DFT results

[HSE] NaCl-type erbium monobismuthide, n-type carriers: 300 K Seebeck coefficient when doped to 1e+18 carriers per cubic centimeter = -5 μV K⁻¹, 300 K Seebeck coefficient when doped to 1e+19 carriers per cubic centimeter = -5 μV K⁻¹, 300 K Seebeck coefficient when doped to 1e+20 carriers per cubic centimeter = -6 μV K⁻¹, 300 K Seebeck coefficient when doped to 1e+21 carriers per cubic centimeter = -8 μV K⁻¹
[r2SCAN and r2SCAN+rVV10] Cu(C4H4N2)(SCN) (P21) (remark: signs depend on the cell's orientation): electro-optical coefficient r32 = -5.94 pm/V, electro-optical coefficient r22 = 4.16 pm/V, electro-optical coefficient r43 = -3.31 pm/V, electro-optical coefficient r12 = -2.17 pm/V, electro-optical coefficient r61 = 2.01 pm/V, electro-optical coefficient r52 = -1.21 pm/V
[r²SCAN] AgRhGeS4 (Imma, orthorhombic), T/K = 300: Λ_median of heat-carrying phonons = 75 nm, median velocity of the phonons responsible for heat conduction = 2.5 km/s, median τ of heat-carrying phonons = 27 ps
[r2SCAN+rVV10] Ba2InBiO (P2_1/m, monoclinic): Ba a-axis RMS displacement at 298 K = 0.122 Å, rms displacement u_rms of Ba along [010] at T = 298 K = 0.107 Å, square root of the c-axis mean-square displacement (MSD) of Ba at 298 K = 0.118 Å, In a-axis RMS displacement at 298 K = 0.117 Å, rms displacement u_rms of In along [010] at T = 298 K = 0.116 Å, square root of the c-axis mean-square displacement (MSD) of In at 298 K = 0.122 Å
[HSE] Li3SmBi2 (P-3m1), electrons: maximum PF/τ at 300 K = 12 ×10¹⁰ W/(m K² s), maximum PF/τ at 600 K = 42 ×10¹⁰ W/(m K² s), maximum PF/τ at 900 K = 76 ×10¹⁰ W/(m K² s)
[r2SCAN + spin-orbit coupling] beta-dimagnesium diphosphate (C2/m, monoclinic), n-type carriers: 900 K Seebeck coefficient when doped to 1e+18 carriers per cubic centimeter = -540 μV K⁻¹, 900 K Seebeck coefficient when doped to 1e+19 carriers per cubic centimeter = -343 μV K⁻¹, 900 K Seebeck coefficient when doped to 1e+20 carriers per cubic centimeter = -160 μV K⁻¹
[r²SCAN] ruthenia (P4_2/mnm, tetragonal): ΔHf = -1.19 eV atom⁻¹; vs experiment: formation enthalpy = -305.1 kJ/mol (298 K, Kubaschewski thermochemical tables)
[r2SCAN+U] dimolybdenum trioxide (R-3c, rhombohedral): percentage change in lattice constant a for a volume change of 1% = 0.42, percent expansion of the c axis for 1% volume expansion = 0.15
[r2SCAN+U] MnPtF6 (R-3, rhombohedral), T/K = 300: third- to second-order force ratio F3/F2 in percent at classical thermal displacements = 18, Γ_4ph as a percentage of Γ_total for heat-carrying phonons = 12, 100 × κC/(κP + κC) = 5
[HSE] SrB4O6F2 (P-1): high-frequency dielectric constant = 2.20, refractive index = 1.48, Δn = 0.125, R (below Eg) = 0.038, electronic polarisability = 10.9 Å³ per formula unit
[HSE06 + spin-orbit coupling] double perovskite Ba2MgWO6 (Fm-3m), holes: 300 K Seebeck coefficient when doped to 1e+18 carriers per cubic centimeter = 753 μV K⁻¹, 300 K Seebeck coefficient when doped to 1e+19 carriers per cubic centimeter = 555 μV K⁻¹, 300 K Seebeck coefficient when doped to 1e+20 carriers per cubic centimeter = 358 μV K⁻¹, 300 K Seebeck coefficient when doped to 1e+21 carriers per cubic centimeter = 171 μV K⁻¹
[r2SCAN+rVV10] InSbS4 (P2/m, monoclinic) (remark: without LO-TO splitting): highest phonon wavenumber at q = 0 (without LO–TO splitting) = 342 cm-1
[r²SCAN] CuCoAlSe4 (P4122), at 600 K: third- to second-order force ratio F3/F2 in percent at classical thermal displacements = 29, Γ_4ph as a percentage of Γ_total for heat-carrying phonons = 10, 100 × κC/(κP + κC) = 10
[HSE06 + spin-orbit coupling] Na2S·5H2O (Cmcm, orthorhombic), hole-type charge carriers (remark: The holes are so heavy that they may hop rather than move in bands, which the calculation assumes): 300 K Seebeck coefficient when doped to 1e+18 carriers per cubic centimeter = 776 μV K⁻¹, 300 K Seebeck coefficient when doped to 1e+19 carriers per cubic centimeter = 577 μV K⁻¹, 300 K Seebeck coefficient when doped to 1e+20 carriers per cubic centimeter = 379 μV K⁻¹, 300 K Seebeck coefficient when doped to 1e+21 carriers per cubic centimeter = 183 μV K⁻¹
[r²SCAN] Cu4TiS4 (I-42m, tetragonal): mean linear thermal expansivity at 100 K = 7.4 ppm/°C, mean linear thermal expansivity at 200 K = 11.5 ppm/°C, mean linear thermal expansivity at 300 K = 12.8 ppm/°C, mean linear thermal expansivity at 400 K = 13.4 ppm/°C, mean linear thermal expansivity at 500 K = 13.7 ppm/°C, mean linear thermal expansivity at 700 K = 13.9 ppm/°C
[HSE06 + spin-orbit coupling] TaN (I41md), holes: 900 K Seebeck coefficient when doped to 1e+18 carriers per cubic centimeter = 362 μV K⁻¹, 900 K Seebeck coefficient when doped to 1e+19 carriers per cubic centimeter = 290 μV K⁻¹, 900 K Seebeck coefficient when doped to 1e+20 carriers per cubic centimeter = 135 μV K⁻¹